crystal; symmetry; system; experiment; functional; remark; polycrystalline longitudinal sound velocity [km s⁻¹]; shear sound speed (polycrystalline) [km s⁻¹]; Debye temperature derived from elastic moduli [K]
spinel magnesium chromite; -; -; -; CHGNet 0.3.0 (machine-learned potential); not the ground state; 6.655; 3.290; 495.6
zinc-blende HgSe; F-43m; -; Debye temperature = 151 K (from elastic constants, 10 MHz pulse-echo elastic constants); SevenNet-0+D3(BJ) (machine-learned potential); -; 2.725; 0.987; 107.9
ordered Sn0.125Ge0.875; P-43m, #215; cell parameters taken from SnSi7; -; PBE; -; 5.189; 2.708; 321.4